Simulation summary

* Sc2YGaN4 in C2/m: hybrid DFT (HSE06) volume 11.7 Å³/atom
* calcium manganese lead germanide (Ca2Mn4PbGe3) in Amm2: DFT (r2SCAN) (remark: doubtful) volume 20.9 Å³/atom
* half-Heusler LiAlSi: DFT (r2SCAN) calculated smallest direct gap 1.960 eV
* sodium magnesium aluminum sulfide (NaMg2AlS4) in I-42m: hybrid DFT (HSE06) volume 22.8 Å³/atom
* Ti2MoCu in P4/mmm: DFT (PBEsol) volume 14.7 Å³/atom
* scandium(III) iodide in R-3: PET-OMat-S+D3(BJ) (machine-learned potential) volume 37.2 Å³/atom
* In3Al2P2As3 in Imm2, [100], [001] shear strain component = +1.5%: MS0 energy relative to the unstrained cell 0.667 meV/atom, shear stress 0.701 GPa
* Al3B2P3As2 in R3m: hybrid DFT (HSE06) (remark: without LO-TO splitting) highest zone-center phonon frequency 758 cm-1
* rock-salt AlP in Fm-3m: BLYP formation energy -0.39 eV/atom; vs experiment: AlP (zincblende, F-43m): formation enthalpy = -164.4 kJ/mol (298.15 K)
* La3RuSb in Pm-3m: optB88-vdW formation energy -0.57 eV/atom
* calcium scandium aluminum oxide (CaSc2AlO) in P4/mmm: SCAN+rVV10 density of states within about 0.2 eV of the Fermi level 0.501 states/eV per atom
* magnesium zinc indium oxide (MgZnIn4O8) in F-43m: r²SCAN+rVV10 formation energy -2.00 eV/atom
* gallium(III) arsenate in C222_1: DFT (r2SCAN) lattice constant a 7.047 Å, lattice constant b 7.064 Å, lattice constant c 7.146 Å, density 3.896 g/cm³, mean distance to the nearest neighbour 1.708 Å, mean distance from Ga to its 4 nearest neighbours 1.831 Å; vs experiment: a = 7.059, b = 7.089, c = 7.098 Å (powder X-ray diffraction, on the paper's own axes); GaAsO4 (hexagonal, P3121): density = 4.2 g/cm³ (calculated from X-ray cell)
* Sc-Pt-Zn-Ga compound ScPt2Zn2Ga2 in R-3m: DFT (r2SCAN) calculated band gap 0.00 eV
* magnesium platinum carbide (Mg2Pt6C) in Fm-3m: DFT (LDA) density of states within about 0.2 eV of the Fermi level 0.131 states/eV per atom
* PtAgCu2 in Fm-3m: DFT (PBEsol) volume 13.5 Å³/atom